crystal, symmetry, case, method, remark, result, measured
Ag3LiZn2S4, "Imm2, no. 44", at 5 GPa, CHGNet 0.3.0+D3(BJ) (machine-learned potential), -, average volume per atom 17 Å³ per atom, -
SbScSe2Te, R3m, -, SevenNet-l3i5+D3(BJ) (machine-learned potential), -, bulk modulus K 38 GPa, -
rock-salt scandium monoarsenide, "Fm-3m, no. 225", -, SevenNet-0 (machine-learned potential), -, Voigt–Reuss–Hill shear modulus 30.27 GPa; aggregate Young's modulus Y (VRH) 80.65 GPa; C11 134.1 GPa; C12 53.09 GPa; C44 24.87 GPa; Poisson's ratio (Voigt–Reuss–Hill average) 0.332, -
ordered In0.5Ga1.5O3, "Cm, no. 8", -0.5% biaxial strain in the (010) plane, DFT (PBEsol), -, maximum first-shell Ga–neighbour separation r_max 2.151 angstrom; perpendicular strain ε⊥ along the (010) normal 0.154 %, -
ScSr2VO6, "P4/mmm, no. 123", at 6 GPa, CHGNet 0.3.0 (machine-learned potential), -, average volume per atom 12 Å³ per atom, -
SnGe, C2/m, +3% biaxial strain in the (010) plane, DFT (PBEsol), without LO-TO splitting, highest phonon wavenumber at q = 0 (without LO–TO splitting) 166 1/cm, -
ordered GeSe0.8Te0.2, "C2/m, no. 12", at 0.5 GPa, DFT (r2SCAN), -, lattice parameter a 13.29 angstrom; unit cell dimension b 4.016 angstrom; cell length c 9.843 angstrom; density 5.852 g/cm^3; mean nearest-neighbor separation 2.763 angstrom; relative change in volume ΔV/V0 -0.975 %, -
ordered Mg0.5Cd0.25Zn0.25Se, "Pm, no. 6", -1% uniaxial strain along [100], PET-MAD-S 1.6 (machine-learned potential), -, lowest optical phonon frequency at Γ (imaginary shown as negative) 45.52 1/cm, -
GdGa3O6, C2/m, -, HSEsol, -, net spin moment 0.7 Bohr magnetons per atom, -
lutetium orthoaluminate (LuAlO3), "R32, no. 155", -, DFT-LDA, doubtful: it includes the strain energy of another functional's geometry, formation energy per atom -3.5 eV per atom, -
MoPdGe, "P4/nmm, no. 129", -, rev-vdW-DF2, -, average volume per atom 16 Å³ per atom, -
hexagonal close-packed nickel, -, -2.4% biaxial strain in the (11-20) plane, DFT (PBEsol), without LO-TO splitting, highest phonon wavenumber at q = 0 (without LO–TO splitting) 332 1/cm, -
PdPtGeSi, "Pm, no. 6", -, DFT (PBE), -, lattice parameter a 5.763 angstrom; unit cell dimension b 3.602 angstrom; cell length c 6.157 angstrom; density 10.45 g/cm^3; mean nearest-neighbor separation 2.484 angstrom; cell angle beta (conventional cell) 90.03 degrees, -
rhombohedral vanadium trioxide, -, +3% shear strain between [0001] and [1-100], DFT (PBEsol), -, maximum site-projected spin moment 1.016 μ_B; energy relative to the unstrained structure 4.375 meV atom⁻¹; shearing stress 4.934 GPa, unstrained V2O3 (R-3c): ordered moment 1.2 μB (for V)
Na2HI, "P4/mmm, no. 123", at 1 GPa, PBE0@PBE, -, calculated VBM–CBM gap 2.6 eV, -
ordered K0.5Li0.5TaO3, "C2, no. 5", +1% biaxial strain in the (010) plane, SevenNet-0 (machine-learned potential), -, energy relative to the unstrained structure 1.113 meV atom⁻¹; avg. in-plane stress (+ = tension) 1.232 GPa, -
Nb4CrN5, "I4/mmm, no. 139", -, DFT (PBEsol), not the ground state, net spin moment 0.3 Bohr magnetons per atom, -
Mn2GeMoO7, "Cm, no. 8", -, PBEsol+U, -, maximum site-projected spin moment 4.548 μ_B, -
CuCr4VS8, "F-43m, no. 216", +1.5% biaxial strain in the (001) plane, MACE-MPA-0 (machine-learned potential), not the ground state, average volume per atom 18 Å³ per atom, -
gallium(II) telluride (GaTe), -, "freestanding sheet, +2% biaxial strain in its plane", DFT (r2SCAN), doubtful, electron band mass 0.28 m_0, -
TlYS2, "R-3m, no. 166", -, hybrid DFT (HSE06), -, calculated VBM–CBM gap 2.1 eV, -
TiMo2Si2C5, "R3m, no. 160", +1.5% uniaxial strain along [1-100], DFT (PBE), -, D(E) averaged from about 0.2 eV below to about 0.2 eV above EF 0.425 states/eV per atom; energy relative to the unstrained structure 1.937 meV atom⁻¹; uniaxial tensile stress (negative in compression) 3.628 GPa, -
ordered Mg0.5Cd0.5S0.5Te0.5, "P3m1, no. 156", -, PET-OMAD-S (machine-learned potential), -, lowest optical phonon frequency at Γ (imaginary shown as negative) 38.02 1/cm, -
strontium metaplumbate (SrPbO3), "P3m1, no. 156", -, DFT (PBE), -, formation energy per atom -1.5 eV per atom, "SrPbO3 (Pnma): formation enthalpy -949.4 kJ/mol (powder, 298.15 K, isoperibol solution calorimetry in 6M HCl)"